Computed values

Within Stillinger-Weber (force field), Cd5SSe2Te2 (R3m) (-0.5% uniaxial strain along [0001]) is found to have an energy relative to the unstrained cell of 0.178 meV/atom and a uniaxial stress, positive in tension of -0.388 GPa.
Within GW (G0W0 from PBE), titanium oxyfluoride (TiOF2) (P4/mmm) is found to have a calculated band gap of 4.22 eV. In experiments on TiOF2 (cubic, Pm-3m), the band gap is 2.97 eV (powder, UV-Vis diffuse reflectance).
Hf1 O8 Zr3 (I-42m) was studied in HSE06@PBE, where its calculated band gap equals 6.20 eV.
Within PBEsol, a 2D sheet of Bi1 S3 Sb1 is found to have a mean distance to the nearest neighbour of 2.722 Å, a height between the outermost atoms of 6.534 Å, a lattice constant a of 3.922 Å and a mean distance from the S site to its first shell of neighbours of 2.796 Å.